1. monoclinic C11H13BrO3 [C2, monoclinic]: HSE06 calculated minimum direct energy gap 5.06 eV, calculated band gap in the presence of spin-orbit coupling 5.05 eV
2. orthorhombic K2LiCrSe4 [Fddd, orthorhombic]: HSE06 calculated minimum direct energy gap 0.38 eV
3. orthorhombic FeInO3 [Pnma, orthorhombic]: HSE06 calculated minimum direct energy gap 3.42 eV
4. MgHgZn2Se4 [I-42m]: GW (G0W0 from r²SCAN) calculated minimum direct energy gap 2.27 eV, Z(VBM) 0.77, spectral weight of the quasiparticle peak at the CBM 0.80, calculated band gap in the presence of spin-orbit coupling 2.16 eV, calculated smallest direct gap including spin–orbit coupling (SOC) 2.16 eV
5. C22H24Er2O16 [P-1]: HSE06 (remark: 4f levels left out) calculated minimum direct energy gap 4.59 eV
6. monoclinic K3CuCd2F9 [C2/m, monoclinic]: HSE06 calculated minimum direct energy gap 4.13 eV
7. orthorhombic MgAlF5 [Immm, orthorhombic]: HSE06 calculated minimum direct energy gap 9.35 eV, calculated band gap in the presence of spin-orbit coupling 9.35 eV
8. Sr4Sb6O19 [I23]: r2SCAN calculated minimum direct energy gap 2.46 eV, calculated band gap in the presence of spin-orbit coupling 2.46 eV
9. rhombohedral Cu3AuS2 [R-3m, rhombohedral]: HSE06 calculated minimum direct energy gap 2.67 eV, calculated band gap in the presence of spin-orbit coupling 2.42 eV, calculated smallest direct gap including spin–orbit coupling (SOC) 2.42 eV
10. trigonal RbPu2Br6 [P-31m, trigonal]: r²SCAN+U calculated minimum direct energy gap 0.24 eV, calculated band gap in the presence of spin-orbit coupling 0.23 eV
11. zincblende BAs: GW (G0W0 from r²SCAN) calculated minimum direct energy gap 4.29 eV, Z(VBM) 0.81, spectral weight of the quasiparticle peak at the CBM 0.82, calculated band gap in the presence of spin-orbit coupling 2.00 eV, calculated smallest direct gap including spin–orbit coupling (SOC) 4.09 eV [lab value: smallest direct gap 4.12 eV (298 K, ellipsometry), band gap 1.83 eV (zincblende, single crystal, UV-Vis transmission)]
12. monoclinic RbMoBr3Cl3 [Cm, monoclinic]: HSE06 calculated minimum direct energy gap 1.21 eV
13. RbNaTl2Cl8 [I-4]: HSE06 calculated minimum direct energy gap 3.51 eV, calculated band gap in the presence of spin-orbit coupling 3.50 eV, calculated smallest direct gap including spin–orbit coupling (SOC) 3.50 eV
14. Rb3ThPu2S6 [C2/m]: HSE06 calculated minimum direct energy gap 0.37 eV
15. Ca2YWO6 [P21/c]: r²SCAN+U calculated minimum direct energy gap 1.42 eV, calculated band gap in the presence of spin-orbit coupling 1.18 eV
16. tetragonal Ba2AgOsO6 [I4/m, tetragonal]: HSE06 calculated minimum direct energy gap 1.24 eV